Simulation summary

perovskite-phase SrTiO₃ with 1 calcium substituted for titanium and 1 oxygen vacancy for every 4 formula units, most stable configuration found, fully relaxed, monoclinic Cm, pseudocubic a ≤ b ≤ c
functional: DFT (LDA)
remark: not checked against measurements; the perovskite cell is partly reconstructed
lattice constant a: 3.851 Å
lattice constant b: 3.862 Å
lattice constant c: 4.117 Å
volume per formula unit: 61.20 Å³
mean bond angle at the anions that join octahedra: 160.2 degrees
largest deviation of a cell angle from 90°: 1.8 degrees

rs-GaN with 4.17 cation% Mg and 4.17 cation% Ti, σ = 0, single SQS configuration, Ga₄₄Mg₂Ti₂N₄₈
functional: r2SCAN+rVV10
remark: not checked against measurements
lattice constant a: 4.217 Å

rs-AlN with 16.7 cation% Ca and 16.7 cation% Hf, σ = 0, single SQS configuration, Al₃₂Ca₈Hf₈N₄₈
functional: DFT (LDA)
remark: not checked against measurements
lattice constant a: 4.270 Å

(Zn, Ta)-codoped w-GaN with Zn on 4.17% and Ta on 2.08% of cation sites, σ = 0, single SQS configuration, Ga₄₅Zn₂TaN₄₈
functional: DFT-HSE06
remark: not checked against measurements
lattice constant a: 3.195 Å
lattice constant c: 5.187 Å

(Al + Cl)-doped rutile TiO₂ (16-f.u. cell, 1 Ti replaced with Al, 1 O replaced with Cl), lowest-energy config. found, stress = 0, SG Cm, ideal rutile axes, a ≤ b
functional: r2SCAN+rVV10
remark: not checked against measurements; the rutile cell can't hold a distortion that may lower it
lattice constant a: 4.620 Å
lattice constant b: 4.620 Å
lattice constant c: 2.954 Å
volume per formula unit: 31.52 Å³
largest deviation of a cell angle from 90°: 1.7 degrees

perovskite BaTiO3 with 1 Ga for Ti and 1 F for O in 8 formula units, lowest arrangement found, stress-free, space group Cm, pseudocubic axes a ≤ b ≤ c
functional: r2SCAN+rVV10
remark: not checked against measurements
lattice constant a: 3.968 Å
lattice constant b: 3.968 Å
lattice constant c: 4.075 Å
volume per formula unit: 64.16 Å³
mean bond angle at the anions that join octahedra: 174.0 degrees
largest deviation of a cell angle from 90°: 0.1 degrees

AlN, layered hexagonal, buckling suppressed by constraint, La dopant on 8.33% of cation sites, σ = 0, single SQS configuration, Al₄₄La₄N₄₈
functional: DFT-PBEsol
remark: not checked against measurements
lattice constant a: 3.380 Å
lattice constant c: 4.313 Å

HfO₂ in space group Pca2₁ (No. 29), (101)-oriented film, -2% biaxial strain
functional: DFT-PBEsol
remark: not checked against measurements
lattice constant a: 5.227 Å
lattice constant b: 4.917 Å
lattice constant c: 5.035 Å

layered hexagonal AlN co-doped with 8.33 cat% Zn and 8.33 cat% Si, held flat, σ = 0, single SQS configuration, Al₄₀Zn₄Si₄N₄₈
functional: DFT-PBEsol
remark: not checked against measurements
lattice constant a: 3.294 Å
lattice constant c: 4.182 Å

layered hexagonal AlN co-doped with 4.17 cat% Mg and 4.17 cat% Hf, held flat, σ = 0, single SQS configuration, Al₄₄Mg₂Hf₂N₄₈
functional: DFT-r2SCAN
remark: not checked against measurements
lattice constant a: 3.323 Å
lattice constant c: 4.178 Å

rocksalt MgO/CaO (110) superlattice, 2 and 2 cation planes in turn, stress-free, space group Pmmn, pseudocubic axes a ≤ b
functional: DFT (LDA)
remark: not checked against measurements
lattice constant a: 4.423 Å
lattice constant b: 4.423 Å
lattice constant c: 4.527 Å
volume per formula unit: 22.14 Å³
largest deviation of a cell angle from 90°: 0.8 degrees

IrNaO₃ (#63), axes a < c < b
functional: DFT-r2SCAN
lattice constant a: 3.067 Å
lattice constant b: 10.166 Å
lattice constant c: 7.152 Å
observed: a = 3.04, b = 10.358, c = 7.177 Å (post-perovskite (CaIrO3 type), Cmcm setting, synchrotron powder XRD, on the paper's own axes)

layered hexagonal polymorph of AlN (kept unbuckled) with boron on 16.7% of all metal sites (those of one basal plane filled before the adjacent plane is started), no external stress, supercell composition Al₄₀B₈N₄₈
functional: DFT (LDA)
remark: not checked against measurements
lattice constant a: 3.179 Å
lattice constant c: 4.329 Å

Pca2₁ Hf₀.₅Zr₀.₅O₂ with 6.25% Si on the cation sites, (001) thin film under -2% biaxial strain, one quasirandom Hf₁₅Zr₁₅Si₂O₆₄ supercell
functional: DFT-r2SCAN
remark: not checked against measurements
lattice constant a: 5.213 Å
lattice constant b: 4.934 Å
lattice constant c: 5.116 Å

layered hexagonal (held flat) AlN with Sc on 16.7% of the cation sites, with the dopants filling whole columns along c, stress-free, Al40Sc8N48 cell
functional: DFT-r2SCAN
lattice constant a: 3.354 Å
lattice constant c: 4.250 Å

C15 Cu₂Mg
functional: DFT-r2SCAN
lattice constant a: 6.957 Å
observed: a = 7.034 Å (C15)

Y/Ta co-substituted Pca2₁ Hf₀.₅Zr₀.₅O₂ (Y on 12.5% of cation sites, Ta on 12.5% of cation sites), σ = 0, single SQS configuration, Hf₁₂Zr₁₂Y₄Ta₄O₆₄
functional: r2SCAN+rVV10
remark: not checked against measurements
lattice constant a: 5.261 Å
lattice constant b: 5.058 Å
lattice constant c: 5.084 Å

D019 Cd₃Mg
functional: DFT-r2SCAN
lattice constant a: 6.263 Å
lattice constant c: 4.950 Å
observed: a = 6.234, c = 5.045 Å (D0_19)

zinc blende GaN with Ca on 4.17% of the cation sites and Ta on 2.08% of the cation sites, stress-free, one quasi-random Ga45Ca2TaN48 cell
functional: r2SCAN+rVV10
remark: not checked against measurements
lattice constant a: 4.528 Å

perovskite SrTiO₃/SrZrO₃ (111) superlattice, period of 1 + 1 cation planes, relaxed to zero stress, P21/c, pseudocubic frame with a ≤ b ≤ c
functional: r2SCAN+rVV10
remark: not checked against measurements
lattice constant a: 3.993 Å
lattice constant b: 4.005 Å
lattice constant c: 4.005 Å
volume per formula unit: 64.04 Å³
mean bond angle at the anions that join octahedra: 163.0 degrees
largest deviation of a cell angle from 90°: 0.2 degrees

D019 Ir₃Mo
functional: DFT-r2SCAN
lattice constant a: 5.5031 Å
lattice constant c: 4.3884 Å
observed: a = 5.487, c = 4.385 Å (polycrystal, X-ray powder diffraction)

SrTiO₃ (perovskite), (111) film clamped to the lattice of SrNbO3, space group Cc, pseudocubic axes a ≤ b ≤ c
functional: DFT (LDA)
remark: not checked against measurements
lattice constant a: 3.913 Å
lattice constant b: 3.914 Å
lattice constant c: 3.914 Å
volume per formula unit: 59.84 Å³
mean bond angle at the anions that join octahedra: 169.6 degrees
largest deviation of a cell angle from 90°: 1.9 degrees

superlattice of alternating rutile TiO₂ and GeO₂ layers in the (100) orientation, 3 cation planes alternating with 1, zero external stress, symmetry P2/m, a, b, c directions of undistorted rutile
functional: DFT (LDA)
remark: not checked against measurements
lattice constant a: 4.523 Å
lattice constant b: 4.517 Å
lattice constant c: 2.898 Å
volume per formula unit: 29.61 Å³
largest deviation of a cell angle from 90°: 0.2 degrees

layered hexagonal (held flat) AlN with Ga on 50% of the cation sites, stress-free, one quasi-random Al24Ga24N48 cell
functional: DFT-PBEsol
lattice constant a: 3.304 Å
lattice constant c: 4.429 Å